First-principles data

Within DFT (r2SCAN), orthorhombic Be$_2$PN$_3$ (Cmc2$_1$) is found to have an electron band mass of 0.56 m_0. Within GAM, rhombohedral InGa$_3$AlSb$_5$ (R3m) is found to have a G$_{Hill}$ of 25.07 GPa, a Hill Young's modulus E$_H$ of 61.51 GPa, an elastic stiffness constant C$_{11}$ of 74.07 GPa, an elastic stiffness constant C$_{12}$ of 21.30 GPa, an elastic stiffness constant C$_{13}$ of 16.71 GPa and an elastic stiffness constant C$_{33}$ of 80.31 GPa. monoclinic Ga$_4$TeSe$_2$S (Cm) was studied in SevenNet-0+D3(BJ) (machine-learned potential), where its G$_{Hill}$ equals 13.44 GPa, its Hill Young's modulus E$_H$ equals 34.28 GPa, its Γ-point frequency of the computational cell's topmost phonon branch equals 286.7 1/cm and its ν$_{VRH}$ equals 0.275. SrFeF6 (R-3) was studied in DFT (r2SCAN), where its E$_{form}$ equals -2.96 eV atom⁻¹. tetragonal LaPt$_2$Ge$_2$ (I4/mmm) was studied in rev-vdW-DF2, where its DOS within ~0.2 eV of E$_F$ equals 0.609 states/eV per atom. Within optB88-vdW, tetragonal MgYScPt$_2$ (I$\bar{4}$m2) is found to have a DOS within ~0.2 eV of E$_F$ of 0.718 states/eV per atom. tetragonal Nb$_5$In (P4/mmm) (+2.4% biaxial strain parallel to (001)) was studied in TM, where its V/N equals 18.8 Å³ per atom. Within SCAN, cubic ZrTaAl$_4$ (F$\bar{4}$3m) is found to have a V/N of 16.4 Å³ per atom. monoclinic Ga$_3$Al$_2$N$_4$P (Cm) (+2% biaxial strain parallel to (010)) was studied in DFT (r2SCAN), where its maximum first-shell bond length around phosphorus equals 2.306 Å and its strain component in the direction normal to (010) equals -0.935 %. Within PET-OMat-S (machine-learned potential), La6Sb2Bi3As (C2) is found to have an incompressibility of 49 GPa. Within DFT-PBEsol, tetragonal Sr$_5$Ga (P4/mmm) is found to have a V/N of 43.3 Å³ per atom. Ti3CuAl2 (P2/m) was studied in DFT (r2SCAN), where its E$_{form}$ equals -0.32 eV atom⁻¹. rhombohedral Ga$_5$P$_2$As$_2$Sb (R3m) (pressure: 1.5 GPa) was studied in DFT (r2SCAN), where its ΔV/V equals -1.970 %. Rb4Li2BiSb (Amm2) (-3% uniaxial strain along [001]) was studied in HSE12 (remark: without LO-TO splitting), where its highest optical phonon frequency at Γ equals 442 1/cm. cubic LiCuTe (F$\bar{4}$3m) was studied in SG4 (remark: doubtful), where its mean clamped-ion dielectric constant equals 9.750 and its polarization-averaged long-wavelength refractive index equals 3.123. Within DFT (LDA), tetragonal Ca$_2$AgIn (P4/mmm) (remark: doubtful) is found to have an average v$_F$ of 4.624 10⁵ m/s. Within hybrid DFT (HSE06), Ca2Au2PSb (P3m1) is found to have an E$_{form}$ of -0.86 eV atom⁻¹. Within DFT (r2SCAN), triclinic NbTiS$_4$ (P$\bar{1}$) is found to have a DOS within ~0.4 eV of E$_F$ of 0.454 states/eV per atom. Within HISS+SOC, monoclinic TaAu$_5$ (C2/m) (pressure: 6 GPa) is found to have a V/N of 16.7 Å³ per atom. Mg3Y6Cu2Ni (Cmmm) was studied in DFT-PBEsol, where its V/N equals 23.3 Å³ per atom. YAg2Si2 (I4/mmm) was studied in BEEF-vdW, where its E$_{form}$ equals -0.33 eV atom⁻¹. Fe3Ge (Fm-3m) (+1% biaxial strain in the (110) plane) was studied in DFT (r2SCAN), where its V/N equals 12.0 Å³ per atom. Experimentally, unstrained Fe3Ge (P63/mmc) has a volume of 12.21 Å³/atom (diffraction). Within HSEsol, delafossite AgInO2 (R-3m) (-2.4% uniaxial strain along [1-100]) (remark: without LO-TO splitting) is found to have a highest optical phonon frequency at Γ of 642 1/cm. Experiment gives unstrained AgInO2 (3-layer polytype, R-3m) a highest zone-centre phonon of 614 cm⁻¹ (powder, Raman). D03 triiron aluminide was studied in DFT (r2SCAN), where its cell parameter a equals 5.788 Å, its ρ$_{calc}$ equals 6.662 g/cm³ and its mean nearest-neighbour distance equals 2.506 Å. Experiment gives it a = 5.78 Å (DO3, given for 25-35 at.% Al) and a density of 6720 kg/m³ (DO3, nominal Fe3Al, alloy listed with about 2.5 wt% Cr and 1 wt% Nb).